Computed values

When Li2Ca (P63/mmc) is measured, the formation enthalpy is -8.099 kJ/mol (solution calorimetry in liquid Al). We ran vdW-DF-cx on MgZn2-type Li2Ca and found that its heat of formation is 0.0 eV/atom. Experimentally, NiSO4 (Cmcm) has a formation enthalpy of -873 kJ/mol, or -1.51 eV/atom (orthorhombic, 298 K). When orthorhombic nickel(II) sulfate (Cmcm) is calculated with r2SCAN+U+rVV10, the heat of formation is -1.5 eV/atom. When orthorhombic LaIrIn2 (Pbcm) is calculated with r²SCAN, the heat of formation is -0.7 eV/atom. We ran r²SCAN on Sm2Ge2O7 (C2/m) and found that its heat of formation is -2.8 eV/atom. We ran r²SCAN on hexagonal Ti2SiN (P63/mmc) and found that its heat of formation is -1.3 eV/atom. We ran HSE06 on Mg2Ge2AsP3 (C2) and found that its heat of formation is -0.4 eV/atom. When tetragonal BeCdSi2P4 (I-4) is calculated with r2SCAN+rVV10, the heat of formation is -0.3 eV/atom. When rhombohedral calcium tin oxide (R-3) is calculated with optB86b-vdW, the heat of formation is -2.4 eV/atom. When GaCrO3 (R-3) is calculated with HSEsol, the heat of formation is -2.2 eV/atom. We ran r2SCAN+rVV10 on monoclinic Hg3TeS2 (C2) and found that its heat of formation is -0.2 eV/atom. We ran r²SCAN on cubic NiZn4 (P213) and found that its heat of formation is -0.2 eV/atom. We ran r²SCAN on rhombohedral Li2SrZn2Ge2 (R-3m) and found that its heat of formation is -0.5 eV/atom. We ran HSE06 on MgBeGe2As4 (I-42m) and found that its heat of formation is -0.2 eV/atom. When AuSb (P63/mmc) is calculated with r²SCAN, the heat of formation is 0.0 eV/atom. We ran r2SCAN+rVV10 on Ti3Mn (Fm-3m) and found that its heat of formation is -0.1 eV/atom. When orthorhombic BiInTe (Pnma) is calculated with r2SCANh, the heat of formation is -0.4 eV/atom. We ran r²SCAN on monoclinic La3RhPd (P21/c) and found that its heat of formation is -0.7 eV/atom. When orthorhombic Ba2Ge3 (Cmcm) is calculated with r²SCAN, the heat of formation is -0.6 eV/atom. We ran r²SCAN on tetragonal SrCaZn (P4/nmm) and found that its heat of formation is -0.1 eV/atom. When trigonal hydrogen hexacyanocobaltate(III) (P-31m) is calculated with r2SCAN+rVV10, the heat of formation is 0.3 eV/atom. When triclinic Y4Zr3O12 (P-1) is calculated with r²SCAN, the heat of formation is -3.8 eV/atom. We ran r²SCAN on chalcopyrite copper gallium disulfide and found that its heat of formation is -0.7 eV/atom. When trigonal ScVCl6 (P-31c) is calculated with r²SCAN, the heat of formation is -2.0 eV/atom. We ran r²SCAN on cubic TaRu2Zn (Fm-3m) and found that its heat of formation is -0.4 eV/atom. When Fe5Co24 (I-43m) is calculated with r²SCAN, the heat of formation is 0.0 eV/atom. We ran r²SCAN on tetragonal NaCu4Se3 (P4/mmm) and found that its heat of formation is -0.4 eV/atom. When orthorhombic Sc3Sb2Se (Immm) is calculated with PBEsol, the heat of formation is -1.2 eV/atom. We ran r²SCAN on Ag2MnGeS4 (I-4) and found that its heat of formation is -0.5 eV/atom. We ran r²SCAN on monoclinic KPbBP2O8 (Cc) and found that its heat of formation is -2.4 eV/atom. When monoclinic Hf4C3 (C2/c) is calculated with r²SCAN, the heat of formation is -1.0 eV/atom. We ran r2SCAN+U on monoclinic Dy2VO5 (P21/c) and found that its heat of formation is -3.5 eV/atom. We ran r²SCAN on hexagonal Ti2Pd3Pt3 (P63/mmc) and found that its heat of formation is -0.8 eV/atom.